First-principles data

Calculations on ScGaAl2O6 (R32) (ordered, space group R32, 75% unlike pairs) with HSE03 (remark: doubtful: it includes the strain energy of another functional's geometry) yield a ΔE vs. R3 order of 2.349 meV per atom.

Calculations on ZnSiS3 (R3c) with MACE-MPA-0 (machine-learned potential) yield an atomic volume of 17.4 Å3/atom.

Calculations on boron monoarsenide (BAs) (P63/mmc) (+1.5% (0001) biaxial strain) with rev-vdW-DF2 yield a strain energy of 10.60 meV per atom and a ⟨σ∥⟩ (tension positive) of 6.026 GPa.

Calculations on KBa2Nb3O9 (P-3m1) with GGA-PBEsol yield an electronic DOS in a window of about ±0.4 eV centered on the Fermi energy of 0.199 states/eV per atom.

Calculations on Pb2GeSi5 (Cm) (-1% strain applied along the [010] axis) with GGA-PBEsol yield an electronic DOS in a window of about ±0.2 eV centered on the Fermi energy of 0.096 states/eV per atom, a strain energy of 0.685 meV per atom and a σ (uniaxial, tension positive) of -0.908 GPa.

Calculations on Mn2ZrTiO6 (R3) with GGA-PBEsol yield a net spin moment of 0.00 μB per atom.

Calculations on NbMn2 (P63/mmc) (-0.5% uniaxial strain along [11-20]) with GGA-PBE yield a calculated bandgap energy of 0.00 eV.

Calculations on Al4As3P (P-43m) with r2SCAN+D3(BJ) yield an atomic volume of 22.0 Å3/atom.

Calculations on Cd5ZnSSe5 (Pm) (uniaxial [010] strain of +3.6%, laterally clamped) with RPBE yield a strain energy of 7.639 meV per atom and a σ (uniaxial, tension positive) of 2.292 GPa.

Calculations on Rb2Li2AsBr (R3m) (on the lattice of K2Li2AsBr) with HSEsol yield a calculated lowest direct bandgap of 0.955 eV.

With GGA-PBEsol, we obtain for SnSi3C4 (Amm2) (-1.6% uniaxial strain along [100]) a hole eff. mass (directional harmonic avg.) of 0.462 m_e, a strain energy of 3.618 meV per atom and a σ (uniaxial, tension positive) of -6.213 GPa.

Calculations on La2PbHfO6 (R-3) (at 8 GPa) with r²SCAN yield a CBM effective mass of 1.29 m_e.

With GGA-PBEsol, we obtain for Ge3Si3N8 (R3) (-1.2% strain applied along the [0001] axis) a CBM effective mass of 0.37 m_e.

With MACE-MPA-0 (machine-learned potential), we obtain for Hg3ZnS2Se2 (Cm) a formation enthalpy of -0.30 eV/atom.

With PET-MAD-S 1.6 (machine-learned potential), we obtain for Sn4Pb9Si3 (P3m1) a shear modulus (VRH average) of 15.26 GPa, a VRH Young's modulus of 40.39 GPa, a second-order elastic constant C11 of 57.92 GPa, a second-order elastic constant C12 of 27.85 GPa, a second-order elastic constant C13 of 26.08 GPa and a second-order elastic constant C33 of 67.90 GPa.

Calculations on CeAu4Si2 (Cmmm) (-1.5% (100) biaxial strain) with GGA-PBE (remark: doubtful) yield an electronic DOS in a window of about ±0.2 eV centered on the Fermi energy of 1.203 states/eV per atom, a near-EF spin polarization of 65.39 % and a strain energy of 4.898 meV per atom.

Calculations on Sr2TiSnO6 (P4/mmm) with GGA-PBEsol yield a formation enthalpy of -2.75 eV/atom.

Calculations on PtNi2 (Cmmm) with LDA yield a formation enthalpy of -0.06 eV/atom.

Calculations on a two-dimensional crystal of gallium monoselenide (GaSe) with PBE+D3(BJ) yield an E_vac − E_VBM of 5.84 eV.

Calculations on hexagonal GST225 (uniaxial [11-20] strain of +2%, laterally clamped) with rev-vdW-DF2 yield a strain energy of 2.946 meV per atom and a σ (uniaxial, tension positive) of 1.571 GPa.

Calculations on Zn5S3Te2 (R3m) (-1% strain applied along the [11-20] axis) with Stillinger-Weber (force field) yield a strain energy of 0.948 meV per atom and a σ (uniaxial, tension positive) of -1.313 GPa.

With GGA-PBEsol, we obtain for Na3V6N11 (P4bm) (-1% strain applied along the [100] axis) a CBM effective mass of 1.46 m_e.

With MACE-MPA-0 (machine-learned potential), we obtain for Fe2O3 (R-3c) (+2% biaxial strain in the (0001) plane) a strain energy of 8.345 meV per atom and a ⟨σ∥⟩ (tension positive) of 6.238 GPa.

Calculations on dilithium cuprate (Li2CuO2) (Immm) with GGA-PBEsol yield a net spin moment of 0.20 μB per atom. When it is measured, the saturation moment per atom is 0.198 μB (single crystal, in a saturating field, 1.45 K, pulsed-field magnetization to 60 T).

Calculations on InAlN2 (Pmn21) with GGA-PBEsol (remark: doubtful) yield a mean high-frequency relative permittivity of 6.299 and an isotropically averaged refractive index n(λ → ∞) of 2.510.

With PET-OMAD-S (machine-learned potential), we obtain for Ga3AlAs4 (Pmm2) (+2% biaxial strain parallel to (100), zero out-of-plane strain) a lowest zone-centre optic mode frequency (negative when imaginary) of 68.77 cm-1.

Calculations on PtS2 (P-3m1) with LDA yield a shear modulus (VRH average) of 62.21 GPa, a VRH Young's modulus of 150.9 GPa, a second-order elastic constant C11 of 261.5 GPa, a second-order elastic constant C12 of 81.94 GPa, a second-order elastic constant C13 of 48.40 GPa and a second-order elastic constant C33 of 73.15 GPa.

Calculations on Pt3CoGe2Si2 (Pm) with GGA-PBEsol yield a calculated density of 12.03 g/cm^3, a mean nearest-neighbor separation of 2.394 Å, a unit-cell edge length a of 5.505 Å, a cell parameter along the b axis of 3.548 Å, a unit-cell edge length c of 5.975 Å and a conventional unit-cell parameter β of 90.63 °.

With Stillinger-Weber (force field), we obtain for CdHgZn2Se4 (P3m1) a bulk elastic modulus of 60 GPa.

With GGA-PBEsol, we obtain for TaNb2P3 (Cmmm) an atomic volume of 15.9 Å3/atom.

With GGA-PBEsol, we obtain for NiIn3 (P63/mmc) a formation enthalpy of 0.11 eV/atom.

With HSE, we obtain for Ga5BN4Sb2 (P3m1) a calculated bandgap energy of 0.00 eV.